At the r2SCAN meta-GGA level, NaCl-type VH shows a volume per atom of 8 Å^3/atom.
At the DFT (PBEsol) level, KCrS2 in R-3m (-3.6% biaxial strain in the (0001) plane, other dimensions held) shows a magnetic moment per atom of 0.8 Bohr magnetons per atom.
At the DFT (PBE) level, Sn3N4 in P31c shows an effective mass of electrons of 0.10 m_e.
At the r2SCAN meta-GGA level, LiRhAl2 in Fm-3m (on the lattice of LiRhGa2) shows a mean nearest-neighbour distance of 2.601 angstrom and a ⟨dNN⟩ (Al site, 8-fold coordination) of 2.601 angstrom.
According to r2SCAN meta-GGA, Hf3NbO8 in P-4m2 has an a of 3.558 angstrom, a unit-cell parameter c of 10.28 angstrom, a ρ_calc of 9.654 g/cm³, a mean nearest-neighbour distance of 2.046 angstrom, a minimum distance from Nb to its nearest neighbors of 2.034 angstrom and a maximum distance from Nb to its first-shell neighbors of 2.034 angstrom.
At the DFT (PBEsol) level, Mo2RhPt in Pmm2 (-0.8% biaxial strain in the (100) plane) shows a density of electronic states g(E) within roughly 0.2 eV on either side of the Fermi level of 0.837 states/eV per atom, an energy difference ΔE with respect to the unstrained lattice of 2.154 meV/atom and a mean in-plane normal stress in the tension-positive convention of -2.994 GPa.
According to HSE06 hybrid DFT, Pb2TiSnO6 in P4/mmm (on the lattice of Ba2TiSnO6) has a calculated VBM–CBM gap of 3.1 eV.
At the DFT-LDA level, Se in P3_121 (remark: without LO-TO splitting) shows an ω_max(Γ) of 198 cm-1. Experiment gives it a highest zone-centre phonon of 236 cm⁻¹ (chain-structured selenium, powder, Raman spectroscopy).
According to HSE06@PBE, GeSi2N4 in Pm (-3% uniaxial strain along [100]) has a calculated VBM–CBM gap of 5.1 eV.
At the DFT (PBE) level, Li4YNbN4 in P2/m shows a harmonic mean of the directional hole effective masses of 0.499 m_e.
According to optB88-vdW, InGaSeTe in P63mc (remark: doubtful: it includes the strain energy of another functional's geometry) has a formation enthalpy of -0.4 eV/atom.
According to PET-OMAD-S (machine-learned potential), Sn2Ge3Se2Te3 in Cm (+3% biaxial strain in the (001) plane) has an energy difference ΔE with respect to the unstrained lattice of 10.37 meV/atom and a mean in-plane normal stress in the tension-positive convention of 1.972 GPa.
At the DFT (PBEsol) level, Pd2CuSn in P-6m2 shows a volume per atom of 18 Å^3/atom.
According to MACE-MPA-0 (machine-learned potential), LuAuGe in P6_3mc (+1% uniaxial strain along [0001]) has a volume per atom of 20 Å^3/atom. Experimentally, unstrained LuAuGe (P63mc) has a volume of 19.68 Å³/atom (diffraction).
According to DFT (PBEsol), MnTaC2 in Amm2 has a ρ_calc of 11.67 g/cm³, a mean nearest-neighbour distance of 1.854 angstrom, an a of 2.652 angstrom, a unit cell dimension b of 3.742 angstrom, a unit-cell parameter c of 7.452 angstrom and a ⟨dNN⟩ (Ta site, 15-fold coordination) of 2.534 angstrom.
According to SevenNet-l3i5 (machine-learned potential), KNaTa2Se6 in P4/mmm (remark: without LO-TO splitting) has an ω_max(Γ) of 233 cm-1.
At the PET-MAD-S 1.6 (machine-learned potential) level, Al2NP in P3m1 (+2% biaxial strain in the (0001) plane, other dimensions held) shows an energy difference ΔE with respect to the unstrained lattice of 9.362 meV/atom and a mean in-plane normal stress in the tension-positive convention of 4.748 GPa.
At the DFT (PBEsol) level, Rb2N2O3Se2S in Pm (+1.6% biaxial strain in the (001) plane) shows a volume per atom of 24 Å^3/atom.
According to rVV10, FeBr3 in R-3 (-1.2% biaxial strain in the (0001) plane) has an a of 6.402 angstrom, a unit-cell parameter c of 17.97 angstrom, a ρ_calc of 4.616 g/cm³, a mean nearest-neighbour distance of 2.483 angstrom, a minimum distance from Fe to its nearest neighbors of 2.483 angstrom and a maximum distance from Fe to its first-shell neighbors of 2.649 angstrom. Experiment gives unstrained FeBr3 (hexagonal, R-3) a density of 4.5 g/cm³. Experiment gives unstrained FeBr3 (α-TiCl3 type, R-3) a = 6.42, c = 18.4 Å (X-ray diffraction).
At the DFT-LDA level, half-Heusler ScNiBi shows a bulk modulus B of 119 GPa.
At the DFT-LDA level, WMo3N2 in Imm2 shows a density of electronic states g(E) within roughly 0.2 eV on either side of the Fermi level of 0.542 states/eV per atom.
At the DFT (PBEsol) level, LaPb3 in Pm-3m (remark: doubtful) shows an average electron speed at the Fermi level of 5.220 10⁵ m/s.
At the DFT (PBE) level, Ga2AlAs3 in I-4m2 (+2% uniaxial strain along [110]) shows an a of 4.096 angstrom, a unit-cell parameter c of 17.08 angstrom, a ρ_calc of 4.535 g/cm³, a mean nearest-neighbour distance of 2.491 angstrom, a minimum distance from Al to its nearest neighbors of 2.487 angstrom and a maximum distance from Al to its first-shell neighbors of 2.487 angstrom.
At the DFT (PBEsol) level, AgIn3 in Cmmm shows a formation enthalpy of 0.0 eV/atom.